Calculated properties

Crystal, Symmetry, System, Method, Result, experiment
α-Si3N4, -, "Ga on the Si site (site 1 of 2), 1 out of 12", PBE+D3(BJ), calculated widest gap near the Fermi level 4.698 eV; calculated gap between filled and empty levels 0.000 eV, "undoped Si3N4 (P31c): optical gap 5.6 eV (powder, diffuse reflectance edge)"
ScAuGe, P63mc, "(10-10) surface, 11.2 Å film", DFT (PBEsol), work function 4.84 eV, -